Computed values

Compound & Symmetry & Case & Theory & Remark & Theoretical bandgap energy [eV] & experiment \\
\hline
orthorhombic SnS (tin(II) sulfide) & Amm2, orthorhombic & - & EV93 & - & 0.00 & SnS (α, herzenbergite): band gap 1.1 eV (bulk) \\
tetragonal KAuF$_{4}$ (potassium tetrafluoroaurate(III)) & P4/mmm, tetragonal & - & PBEsol & - & 0.00 & - \\
monoclinic C$_{2}$H$_{6}$Se$_{6}$ & P2$_{1}$/c, monoclinic & -1% [010] uniaxial strain & HSE06+D3 & - & 1.38 & - \\
monoclinic YHfFe$_{2}$CGe$_{2}$ & Cm, monoclinic & pressurized to 2.5 GPa & LDA & - & 0.00 & - \\
orthorhombic CuS$_{2}$F & C222$_{1}$, orthorhombic & - & PBEsol+DMFT & - & 0.00 & - \\
KAuCdS2 & P2/c & -0.5% uniaxial strain along [100] & HSE06 & - & 2.99 & - \\
monoclinic H$_{4}$CoO$_{2}$Br$_{2}$ & C2/m, monoclinic & - & PBEsol+DMFT & doubtful: the cells may differ in a second way, such as a distortion that only some of them made, so their differences needn't come from the stated change & 3.92 & - \\
monoclinic Sr$_{5}$N$_{2}$SeS & Cm, monoclinic & - & HSE06 & - & 1.59 & - \\
Ba3SrGe2O6 & P-3m1 & -2% biaxial strain in the (10-10) plane & rMS-RPBEl & - & 2.60 & - \\
Zn2TiO4 & P4322 & - & HSE06 & - & 4.12 & Zn2TiO4 (cubic inverse spinel, Fd-3m): optical gap 3.56 eV (direct Tauc plot, phase assigned within multiphase powder, diffuse reflectance Tauc plot) \\
brownmillerite barium indium oxide & - & -2% [010] uniaxial strain & HSE06 & - & 2.15 & Ba2In2O5 (Ima2): optical gap 2.94 eV (at an unstated temperature, by diffuse reflectance spectroscopy, on a polycrystal) \\
La2S2Te & P-3m1 & - & PBEsol+SOC & - & 1.68 & - \\
tetragonal Ta$_{3}$TiW$_{2}$Pt$_{2}$ & I4mm, tetragonal & - & PBEsol+DMFT & - & 0.00 & - \\
α-tungstic oxide & P4/ncc, tetragonal & -1.5% [001] uniaxial strain & HSE06 & doubtful: the cell's symmetry or starting geometry may have kept it from a lower structure & 1.70 & unstrained WO3 (P21/c): band gap 2.7 eV (indirect) \\
Cs2Na2HfS4 & C222 & - & HSE06 & - & 3.95 & - \\
tetragonal Pd$_{2}$CuIn & P4/mmm, tetragonal & - & HSE06 & - & 0.00 & - \\
orthorhombic NbCo$_{6}$Al$_{5}$ & Cmmm, orthorhombic & - & PBEsol & - & 0.00 & - \\
Mn₆SSeTe₄ & P3m1, trigonal & - & HSE06 & - & 1.31 & - \\
monoclinic C$_{10}$H$_{8}$BrN$_{3}$O$_{2}$ & P2$_{1}$/m, monoclinic & +2% biaxial strain parallel to (001), zero out-of-plane strain & TPSSh & - & 3.23 & - \\
triclinic C$_{14}$H$_{14}$N$_{4}$O$_{6}$ & P$\bar{1}$, triclinic & pressurized to 1 GPa & DD-RSH-CAM & - & 5.69 & - \\
triclinic CdBiAsO$_{5}$ & P$\bar{1}$, triclinic & +1.5% equibiaxial strain in (001) & HSE06 & - & 4.41 & - \\
tetrataenite (NiFe) & - & - & PBEsol & not the ground state & 0.00 & - \\
monoclinic In$_{5}$N$_{2}$Sb$_{3}$ & Cm, monoclinic & - & r²SCAN & - & 0.00 & - \\
rhombohedral Co$_{4}$NiVS$_{8}$ & R3m, rhombohedral & +3% biaxial strain parallel to (0001), zero out-of-plane strain & r²SCAN & - & 0.23 & - \\